DFT results

formula; space group; case; theory; remark; result; measured
Mg7Se2Te5; R3m, rhombohedral; -; PBEsol0+SOC; -; calculated energy band gap 3.02 eV; -
VFe3; Pm-3m, cubic; -; WC; doubtful; magnetization M 0.89 μ_B/atom; -
Na2CaCl4; Cmmm, orthorhombic; -; PET-OMat-S (machine-learned potential); -; heat of formation -2.23 eV per atom; -
ScNi2B2; C2/c, monoclinic; -; MACE-MPA-0 (machine-learned potential); -; heat of formation -0.55 eV per atom; -
Zn5CdTe6; P31m, trigonal; -; LDA; -; calculated direct gap Eg,dir 1.215 eV; -
PbMoF6; R-3, rhombohedral; -; vdW-DF; doubtful: it relaxed to a cell whose proportions differ from the given one's by over 8%; heat of formation -2.66 eV per atom; -
MnCo3B2; Fmm2, orthorhombic; -; r2SCAN+rVV10; doubtful: the cell and its end members may not have kept one structure; energy relative to the composition-weighted average of Mn2B and Co2B in their I4/mcm forms -91.65 meV/atom; -
HfMo2O8; P-3m1, trigonal; -; r2SCAN+D3(BJ); -; volume per atom 15.8 A^3/atom; -
GeSi5; I-4m2, tetragonal; -; r2SCAN; without LO-TO splitting; highest-frequency Γ mode without LO–TO splitting 505 1/cm; -
CrB-type YGe; Cmcm, orthorhombic; [010]–[100] shear strain: +1.2%; LDA; -; "average DOS within approximately ±0.2 eV of the Fermi level 0.493 states/eV per atom; ⟨vF⟩ 4.590 10⁵ m/s; strain energy 0.541 meV/atom; σ_shear 0.668 GPa"; -
Rh3Pt; Pm-3m; -; PBEsol; -; "electron-phonon mass enhancement parameter λ 0.394; electron MFP at 300 K 6.856 nm"; -
YPdAs; F-43m; -; HSE06; -; heat of formation -1.35 eV per atom; -
LuSH; P-6m2; -; HSE06; doubtful: it includes the strain energy of another functional's geometry; heat of formation -1.64 eV per atom; -
Ca2ThS4; Cmmm, orthorhombic; uniaxially strained by -3% along [001]; PBE0+SOC; -; calculated energy band gap 3.91 eV; -
ZnIn2PbCl6; R3, rhombohedral; -; PET-MAD-S 1.6 (machine-learned potential); -; "elastic constant C11 31.16 GPa; elastic constant C12 41.58 GPa; elastic constant C13 19.37 GPa; elastic constant C33 14.34 GPa; elastic constant C44 -6.88 GPa"; -
LiO2Cl; C2/c, monoclinic; -; PBEsol; -; volume per atom 12.0 A^3/atom; LiO2Cl (P42/ncm): volume 14.35 Å³/atom (293 K, diffraction)